Calculated properties

Hf5Se4 [I4/m] was studied in optB88-vdW, where its formation energy equals -0.96 eV per atom. Within SevenNet-0 (machine-learned potential), ScNbO4 [C2/c] is found to have a formation energy of -3.01 eV per atom. Within r²SCAN, Ge4RuP4 [P1] is found to have a formation energy of -0.26 eV per atom. Within r2SCAN+D3(BJ), BiCu3O4 [P63/mmc] (remark: doubtful) is found to have a formation energy of -0.63 eV per atom. Within PBEsol, MoCrB4 [P6/mmm] is found to have a formation energy of -0.36 eV per atom. Within vdW-DF-cx, AuMn5 [P-62m] (remark: doubtful: it includes the strain energy of another functional's geometry) is found to have a formation energy of 0.61 eV per atom. Within r2SCAN-L, Cu2BaP2 [P4/nmm] (remark: doubtful: it includes the strain energy of another functional's geometry) is found to have a formation energy of -0.56 eV per atom. RhPtMg4 [Cmmm] was studied in SCAN, where its formation energy equals -0.67 eV per atom. Within BLYP, Sn2CdHgS4 [P2/m] (remark: doubtful: it includes the strain energy of another functional's geometry) is found to have a formation energy of -0.17 eV per atom. Within r2SCAN+D4, Tl2TeS4 [C2/m] is found to have a formation energy of -0.13 eV per atom. Within r²SCAN, YSb [P4/mmm] is found to have a formation energy of -0.95 eV per atom. In the lab, YSb (Fm-3m) shows a formation enthalpy of -249.3 kJ/mol (powder, high-temperature direct synthesis calorimetry). Within PBEsol, Al4SnRhSc [P4/mmm] is found to have a formation energy of -0.59 eV per atom.